rutile RuO2 / WC (remark: without LO-TO splitting) / highest-frequency Γ mode without LO–TO splitting: 725 cm^-1 [experiment: highest zone-centre phonon 716 cm⁻¹ (rutile, single crystal, B2g, highest of Raman-active modes only, Raman scattering)]
InPS4 (space group I-4, no. 82), +0.75% biaxial strain in the (100) plane / DFT-PBEsol / static k value: 9.5
SiCO4 (space group P6_3mc, no. 186) / DFT-PBE (remark: doubtful: it includes the strain energy of another functional's geometry) / formation energy: -1.67 eV/atom
ordered MnPS1.5Se1.5 (space group R3, no. 146) / r2SCAN0 / magnetic moment per atom: 0.00 μB/atom
GaAl2BN4 (space group Pmm2, no. 25) / r2SCAN+D3(BJ) / calculated bandgap energy: 2.44 eV
BaSn2 (space group P-3m1, no. 164) / DFT-PBEsol (remark: without LO-TO splitting) / highest-frequency Γ mode without LO–TO splitting: 152 cm^-1
NaNbSe2 (space group P6_3/mmc, no. 194), -2.4% biaxial strain in the (0001) plane / DFT-PBEsol / frequency of the lowest Γ-point optical mode (negative values denote imaginary frequencies): 39.24 cm^-1
Si2GeO6 (space group C222, no. 21), at 20 GPa / DFT-PBEsol / calculated E_g (direct): 3.383 eV
GeScSbS4 (space group I-4m2, no. 119) / DFT-PBEsol / formation energy: -0.79 eV/atom
InAlS3 (space group R3c, no. 161), +2% biaxial strain in the (0001) plane, other dimensions held / DFT-PBEsol / calculated bandgap energy: 1.28 eV
ordered Hf0.5Zr0.5O2 (space group P-4m2, no. 115), +1.2% biaxial strain in the (001) plane / GW (G0W0@PBE) / calculated bandgap energy: 5.58 eV
MnPS3 (space group C2/m), +0.8% biaxial strain in the (001) plane / rev-vdW-DF2 / cell parameter a: 6.041 Å / lattice constant b: 10.48 Å / unit-cell edge length c: 6.679 Å / calculated density: 2.997 g/cm3 / average nearest-neighbor distance: 2.154 Å / shortest P nearest-neighbour distance: 2.048 Å [experiment: MnPS3 (C2/m): a = 6.08 Å (on the paper's own axes)]